First-principles data

We ran WC on Fe (iron) (Fm-3m, cubic) (+1.5% [111] uniaxial strain) (remark: doubtful: differences from other cells or methods may come from unequal k-meshes, smearings or other settings) and found that its magnetic moment is 0.42 μB/atom. Measurements on unstrained Fe (cubic) find a saturation moment per atom of 2.22 μB (low temperature).
We ran PBEsol on Nb2GaC (niobium gallium carbide) (R3m, rhombohedral) and found that its average volume per atom is 14.1 Å³ per atom.
We ran r2SCAN on NbHf3C2Si2 (P-6m2, hexagonal) and found that its average volume per atom is 15.0 Å³ per atom.
We ran PET-OMAD-S+D3(BJ) (machine-learned potential) on SbOBr (antimony oxybromide) (P4/nmm, tetragonal) ((001)-plane biaxial strain: +1.5%) (remark: doubtful: it relaxed to a cell whose proportions differ from the given one's by over 8%) and found that its average volume per atom is 18.6 Å³ per atom.
We ran r2SCAN+D3(BJ) on C14H12N2O4 (P-1) and found that its lattice constant a is 3.762 angstrom, its length of lattice vector b is 8.804 angstrom, its unit cell dimension c is 9.610 angstrom, its mass density is 1.543 g/cm^3 and its ⟨d_NN⟩ is 1.133 angstrom. Measurements on it find a = 3.875, b = 8.906, c = 10.016 Å (on the paper's own axes).
We ran LDA on CS2 (carbon disulfide) (P42/mnm, tetragonal) (at 0.5 GPa) and found that its minimum optical phonon frequency ω_min at the Γ point (imaginary modes negative) is 66.64 1/cm.
We ran PBEsol on ZrCu3NaSe2S2 (Cmm2, orthorhombic) and found that its minimum optical phonon frequency ω_min at the Γ point (imaginary modes negative) is 64.75 1/cm, its lowest photon energy hν with α ≥ 10 μm⁻¹ is 2.509 eV, its reflectance at 589 nm is 27.34 %, its real part of the complex refractive index at 589 nm is 3.187, its extinction coefficient at 589 nm is 0.116 and its real part of the complex refractive index at 193 nm is 2.190.
When NiCu5 (R32) is calculated with OFR2, the near-Fermi-level density of states (DOS, window half-width ≈ 0.2 eV) is 0.429 states/eV per atom.
We ran HSE06 on Ag2Ir2Ca3SrN2 (Fmmm, orthorhombic) (remark: without LO-TO splitting) and found that its highest Γ-point phonon frequency is 869 1/cm.
When Co6WNb (P-3m1, trigonal) is calculated with PET-OMat-S (machine-learned potential), the E_form is -0.14 eV atom⁻¹.
When CoFe3Hf4 (Pmmm, orthorhombic) is calculated with PBEsol+SOC, the near-Fermi-level density of states (DOS, window half-width ≈ 0.2 eV) is 0.625 states/eV per atom, the largest atomic spin magnetic moment is 0.574 μB and the maximum magnitude of the site-projected orbital moment is 0.039 μB.
We ran HSEsol+SOC on NiTa (Pmma, orthorhombic) and found that its calculated VBM–CBM gap is 0.00 eV.